First-principles data

compound; symmetry; case; theory; remark; result; measured
In3NSb2; P3m1; -; PBEsol; -; density of states within about 0.2 eV of the Fermi level 0.278 states/eV per atom; -
AlCu; Pm-3m; at the lattice parameters of RhAl; PBEsol; -; "density of states within about 0.2 eV of the Fermi level 0.332 states/eV per atom; mean Fermi velocity 8.872 10⁵ m/s; elastic constant C11 111.5 GPa; elastic constant C12 123.2 GPa; elastic constant C44 47.86 GPa"; -
SnSi4Ge5; R3m; -0.75% biaxial strain in the (0001) plane; GFN1-xTB (tight binding); -; "density of states within about 0.2 eV of the Fermi level 0.060 states/eV per atom; energy relative to the unstrained cell 1.314 meV/atom; mean in-plane stress, positive in tension -1.060 GPa"; -
SnCuO2; -; sheet; PBEsol; doubtful; density of states within about 0.2 eV of the Fermi level 0.224 states/eV per atom; -
In3Au; C2/m; -; r2SCAN; -; "density of states within about 0.2 eV of the Fermi level 0.377 states/eV per atom; mean Fermi velocity 10.06 10⁵ m/s"; -
NiCo2PtB4; Pm; -; LDA; -; density of states within about 0.2 eV of the Fermi level 0.519 states/eV per atom; -
ordered Sn0.4Si0.6; R3m; at the lattice parameters of Ge2Si3; PBE; -; density of states within about 0.2 eV of the Fermi level 0.084 states/eV per atom; -
B2 PdCu; Pm-3m; -; AM05; doubtful; density of states within about 0.2 eV of the Fermi level 0.698 states/eV per atom; -
PtAl2 (platinum dialuminide); Fm-3m; at the lattice parameters of PtIn2; optB88-vdW; -; "density of states within about 0.2 eV of the Fermi level 0.476 states/eV per atom; mean Fermi velocity 8.926 10⁵ m/s"; -
SbVSe4; P-6m2; at the lattice parameters of SbVS4; PBE+D3(BJ); -; "density of states within about 0.2 eV of the Fermi level 0.628 states/eV per atom; spin polarisation near the Fermi level -23.77 %; largest spin moment on one atom 0.614 μB"; -
rhombohedral antimony; -; -; PBEsol; doubtful; density of states within about 0.2 eV of the Fermi level 0.070 states/eV per atom; -
HfZrNiSi2; I-4m2; -; PBEsol; -; density of states within about 0.2 eV of the Fermi level 0.854 states/eV per atom; -
GaCuPt; F-43m; at the lattice parameters of PtCuNi; PBEsol; -; "density of states within about 0.2 eV of the Fermi level 0.377 states/eV per atom; mean Fermi velocity 9.797 10⁵ m/s"; -
Mo2WTaN4; P3m1; under uniaxial strain of -1% in the [0001] direction; PBE; -; density of states within about 0.2 eV of the Fermi level 0.346 states/eV per atom; -
WVTaC2; R3m; -; SCAN; -; density of states within about 0.2 eV of the Fermi level 0.577 states/eV per atom; -
Ta2CSi; Pmmn; at 3 GPa; r²SCAN+SOC; -; density of states within about 0.2 eV of the Fermi level 0.449 states/eV per atom; -
FeCoPtNi; Pmmm; -1.2% biaxial strain in the (010) plane; PBEsol; -; "density of states within about 0.2 eV of the Fermi level 0.720 states/eV per atom; mean Fermi velocity 3.741 10⁵ m/s; spin polarisation near the Fermi level -37.89 %; largest spin moment on one atom 2.838 μB; energy relative to the unstrained cell 3.262 meV/atom; mean in-plane stress, positive in tension -3.605 GPa"; -
BiZnPbCl; P-6m2; (0001) biaxial strain, ε = -2%; LDA; -; density of states within about 0.2 eV of the Fermi level 0.270 states/eV per atom; -
Ti2Hf2N3; R3m; -; PBEsol; -; "density of states within about 0.2 eV of the Fermi level 0.617 states/eV per atom; spin polarisation near the Fermi level -5.78 %; largest spin moment on one atom 0.134 μB"; -
PtTe2; P-3m1; -; vdW-DF2; doubtful: it relaxed to a cell whose proportions differ from the given one's by over 8%; "density of states within about 0.2 eV of the Fermi level 0.409 states/eV per atom; mean Fermi velocity 4.109 10⁵ m/s; shear modulus (Hill average) 14.82 GPa; Young's modulus (Hill average) 38.70 GPa; elastic constant C11 97.72 GPa; elastic constant C12 35.98 GPa"; -
CoRuMoTi; Pmmm; -; TPSS; -; "density of states within about 0.2 eV of the Fermi level 1.227 states/eV per atom; mean Fermi velocity 3.720 10⁵ m/s"; -
corundum vanadium(III) oxide; -; at 2 GPa; PBE; doubtful; "density of states within about 0.2 eV of the Fermi level 0.248 states/eV per atom; spin polarisation near the Fermi level 30.54 %"; -
ScTaB4; Pmmm; -; optB88-vdW; -; density of states within about 0.2 eV of the Fermi level 0.113 states/eV per atom; -
NbMoS4; -; sheet, at the lattice parameters of MoVS4; PBE; -; density of states within about 0.2 eV of the Fermi level 0.610 states/eV per atom; -
β-molybdenum monoboride; Cmcm; -; rSCAN; -; "density of states within about 0.2 eV of the Fermi level 0.423 states/eV per atom; mean Fermi velocity 6.034 10⁵ m/s"; -
CaPd2As2; I4/mmm; -; PBEsol; -; density of states within about 0.2 eV of the Fermi level 0.369 states/eV per atom; -
GaPd5As; P4/mmm; -; PBEsol; -; density of states within about 0.2 eV of the Fermi level 0.124 states/eV per atom; -
3R-tantalum diselenide; -; R3m starting geometry (form 1); PBE+D3(BJ); -; "density of states within about 0.2 eV of the Fermi level 0.784 states/eV per atom; mean Fermi velocity 2.760 10⁵ m/s; Drude plasma energy (mean over directions) 2.915 eV; Drude plasma energy (in the basal plane) 3.452 eV; Drude plasma energy (along c) 1.290 eV; resistivity times mean free path, ρλ (mean over directions) 17.10 10⁻¹⁶ Ω m²"; TaSe2 (P63/mmc): plasma energy 0.746 eV (single crystal, along c, polarised reflectivity)
MoNbTa2C4; R3m; -; optB88-vdW; -; density of states within about 0.2 eV of the Fermi level 0.400 states/eV per atom; -
ordered Ta0.5Nb0.5C; R-3m; ε_biax = +3% in the (0001) plane, all other strains zero; PBE; -; "density of states within about 0.2 eV of the Fermi level 0.370 states/eV per atom; mean Fermi velocity 6.882 10⁵ m/s; energy relative to the unstrained cell 43.66 meV/atom; mean in-plane stress, positive in tension 19.35 GPa"; -
CSi3; Fmm2; -; PBE; -; density of states within about 0.2 eV of the Fermi level 0.121 states/eV per atom; -
Se (selenium); Pbam; -; rev-vdW-DF2; doubtful; "density of states within about 0.2 eV of the Fermi level 0.556 states/eV per atom; mean Fermi velocity 9.413 10⁵ m/s; energy relative to the C2/m structure 2.07 meV/atom"; -